Formula  Space group  System  Theory  Calculated energy band gap [eV]  experiment
ordered Ga0.75Al0.25P  P-4m2  lattice fixed to that of Ga3AlAs4  DD-r²SCANH+SOC  2.2  -
Ba3Sc2ZrO9  P-3m1  -  HSEsol+SOC  0.0  -
ordered PbS0.2Se0.8  C2/m  -  r2SCAN meta-GGA  0.7  -
Lu3ZrO  Pm-3m  -  AM05  0.0  -
MgZr2Rh  P4mm  uniaxial strain ∥ [110]: +1.5%  r2SCAN meta-GGA  0.0  -
ZrSi2O6  Cm  lattice fixed to that of ZrTi2O6  DFT (PBEsol)  3.2  -
Sr2ZnO3  Pnma  -1% biaxial strain in the (100) plane  HSE06 hybrid DFT  4.4  -
Ta2NbC3  Amm2  -  HISS  0.0  -
Ba2PdAuP2  P-6m2  external pressure of 2 GPa  DFT (PBEsol)  0.0  -
BaCO3  R3m  -  WC  4.5  -
BaHfSb2O8  P-3m1  -  HSE06 hybrid DFT  4.3  -
BaTiP2S8  P-3  +1.5% biaxial strain in the (0001) plane  HSE06 hybrid DFT  1.6  -
Ti2NiGa  P4/mmm  -  r²SCAN+rVV10  0.0  -
La4Sc2O9  P-3m1  lattice fixed to that of La4Y2O9  HSE06 hybrid DFT  4.6  -
anticotunnite Li2O  -  -  HISS  8.6  Li2O (Fm-3m): band gap = 8.0 eV
As2Se3  C2/m  uniaxial strain ∥ [010]: -1.5%  PBE0  1.6  unstrained As2Se3 (amorphous): optical gap = 1.76 eV (300 K, liquid quenched)